Compound; Space group; Method; Cell volume per atom [Å^3/atom]; measured
Sc2In2S; R-3m, no. 166; r2SCAN+rVV10; 22.3; -
Mg2Ta2Ru3; I4/mmm; r²SCAN; 16.4; -
Mg12TcAs5N18; Cm, no. 8; r2SCANh; 12.0; -
InGa2AlTe4; P3m1; r2SCAN+rVV10; 31.9; -
ditungsten boride (W2B); I4/m, no. 87; r²SCAN; 12.3; W2B (I4/mcm): volume = 12.26 Å³/atom (diffraction)
Cs5Cd4As2Te2I3; P4/mmm, no. 123; r²SCAN; 39.0; -
Li2Si6O13; P21/c; r²SCAN; 12.8; -
ordered Hf0.25Zr0.75C; Cmmm, no. 65; r²SCAN; 12.9; -
ordered K1.2Li0.8BaMgH6; I-4, no. 82; r²SCAN; 14.2; -
Cd9Te7Se2; F222; r2SCAN+rVV10; 33.1; -
TlCu3S2; C2/m; r2SCAN+rVV10; 17.5; -
NiRhP6; C2/m, no. 12; r²SCAN; 15.6; -
Mg2HfNi; Cmcm, no. 63; r²SCAN; 19.2; -
KReN2; Cmce, no. 64; r2SCAN+rVV10; 18.2; -
ZnAlPS; Pmc2_1, no. 26; r²SCAN; 20.1; -
W3Ni2Ir3; Amm2, no. 38; r²SCAN; 13.9; -
Ni7FeO8; I4/mmm, no. 139; r2SCAN+U; 9.3; -
CsMg(BF4)3; R-3; r²SCAN; 16.2; -
Hf6Ga2Pb3C3; P-3m1, no. 164; r²SCAN; 18.9; -
Cs2Mg2CdS4; Ibam, no. 72; r2SCAN+rVV10; 28.0; -
LiMg6InS8; Fm-3m, no. 225; r²SCAN; 17.9; -
MnAg3In2; P-3m1, no. 164; r²SCAN; 18.7; -
La2Cu2Ti3O10; Cmce; HSE; 12.5; -
Ni2SiP; Pnma; r²SCAN; 12.4; -
CaFe16Ge7O32; Cm, no. 8; r2SCAN+U; 10.9; -
ferric arsenate (FeAsO4); P3_121, no. 152; r2SCAN+U; 14.7; FeAsO4 (P21/c): volume = 12.36 Å³/atom (diffraction)
Bi3NbV2O12; P-4, no. 81; r²SCAN; 13.3; -
Na2PaBr6; Pnnm, no. 58; r2SCAN+rVV10; 32.1; -
MgScAlSe4; Pnma, no. 62; r²SCAN; 24.0; -
CaGa4O7; C2/c; r²SCAN; 13.5; volume = 13.36 Å³/atom (diffraction)
Cu2Mn2Mo3O12; P2_12_12_1, no. 19; r2SCAN+U; 13.1; -
NbW; Pm-3m, no. 221; r²SCAN; 16.8; -